Simulation summary

When MgCl2 (R-3m) is measured, the band gap is 7.5 eV (estimated from Cl K X-ray emission and absorption spectra). We ran DSH on α-anhydrous magnesium chloride (#166) and found that its calculated band gap is 9.02 eV. We ran r²SCAN on In5AlAs3Bi3 (P3m1) (-3% uniaxial strain along [11-20], other dimensions held) and found that its strain energy is 7.334 meV per atom and its uniaxial stress σ (positive in tension) is -2.473 GPa. When trigonal Co5TiS6 (#162) is calculated with PET-OMat-S (machine-learned potential), the cell volume per atom is 13.2 Å³ per atom. When orthorhombic SnAl2O5 (#63) is calculated with r²SCAN (remark: doubtful), the mh* (harmonic average over directions) is 1.569 m_0.